| crystal | space group | case | functional | calculated smallest direct gap [eV] | measured |
|---|---|---|---|---|---|
| HfZrGe2O8 | Pmm2 | at p = 8 GPa | HSE06@PBE | 2.714 | - |
| SnGe3Te4 | Cm | - | SCAN | 0.376 | - |
| PbBi2S2Te2 | R-3m | - | HSE06 | 0.744 | - |
| dipotassium sodium hexafluoroaluminate | Fm-3m | under biaxial strain of +3% in the (110) plane, other dimensions fixed | HSE06@PBE | 8.996 | - |
| P-gold(I) bromide | - | (001) plane strained biaxially by +2.4% | PBE+D3 | 1.557 | - |
| Cd2HgSTe2 | Imm2 | -1.6% axial strain in the [001] direction | HSE06 | 0.706 | - |
| AgHgAsS3 | Cc | under biaxial strain of +1% in the (001) plane, other dimensions fixed | HSE06@PBE | 2.223 | unstrained AgHgAsS3 (Cc): optical gap 1.9 eV (at an unstated temperature) |
| sphalerite zinc selenide | - | (110) plane strained biaxially by -2.25% | GGA-PBEsol | 1.214 | unstrained ZnSe (F-43m): band gap 2.71 eV (298 K) |
| zinc-blende silicon carbide | - | under biaxial strain of +3% in the (111) plane, other dimensions fixed | GW (G0W0 from PBE) | 5.315 | unstrained SiC (3C, F-43m): smallest direct gap 6.0 eV (298 K) |
| aluminum orthoborate | R-3c | fixed FeBO3 cell | GGA-PBEsol | 5.098 | - |
| MgZn5O6 | P3m1 | under biaxial strain of +2% in the (0001) plane, other dimensions fixed | GGA-PBEsol | 0.892 | - |
| YScTa2O8 | Cm | on the lattice of LaScTa2O8 | HSE06 | 5.428 | - |
| Sn2Ge2SSe3 | Pm | at 3 GPa | PBEsol0 | 1.876 | - |
| Ga2AlN3 | P3m1 | +1.6% biaxial strain in the (10-10) plane | GGA-PBEsol | 2.070 | Ga2AlN3 (alloy, P63mc): band gap 4.09 eV (film, photoluminescence peak) |
| Cd3ZnTe4 | Cm | -3% biaxial strain in the (001) plane | HSE06@PBE | 1.437 | - |
| HgZnS2 | P63mc | +1.5% uniaxial strain along [1-100] | r²SCAN | 0.754 | - |
| Li3SrInTe4 | P-43m | - | PBE0 | 2.460 | - |
| lanthanum arsenate | I4_1/amd | at p = 8 GPa | PBE+D3(BJ) | 3.896 | - |
| half-Heusler HfPtSn | - | - | GW (G0W0 from PBEsol) | 2.466 | - |
| CdHgCl4 | C2/m | - | GGA-PBE | 2.548 | - |
| Al3As2Sb | P3m1 | - | HSE06 | 1.400 | - |
| SnGeSi2O8 | Cmmm | (001) plane strained biaxially by -1.6% | optB88-vdW | 2.260 | - |
| Al3P2As | P3m1 | (10-10) plane strained biaxially by +2.25% | HSE06@PBE | 2.945 | - |
| Ba2LaNbO6 | C2/m | (010) plane strained biaxially by -2.4% | HSE03 | 4.450 | - |
| cubic thallium bromide | Pm-3m | - | B3PW91 | 3.072 | smallest direct gap 3.05 eV (optical) |
| Zr3SiO8 | R-3m | - | revPBE | 2.447 | - |
| KLiTaNbO6 | R3 | - | HSE06@PBE | 4.351 | - |
| NaNbN2 | R-3m | - | GLLB-SC | 2.653 | - |
| LiBiGe2O6 | P4/mmm | at 3 GPa | PBE+D3(BJ) | 1.642 | - |
| alumina | R3m | +2.4% axial strain in the [0001] direction | rSCAN | 4.730 | unstrained Al2O3 (R-3c): band gap 8.8 eV |
| MgZn2O3 | P3m1 | - | LDA | 1.176 | MgZn2O3 (alloy, P63mc): band gap 3.99 eV (film, optical transmission) |
| zinc-blende GaAs | F-43m | +1% uniaxial strain along [111] | HSE06@PBE | 1.171 | unstrained GaAs (cubic, F-43m): band gap 1.42 eV (direct) |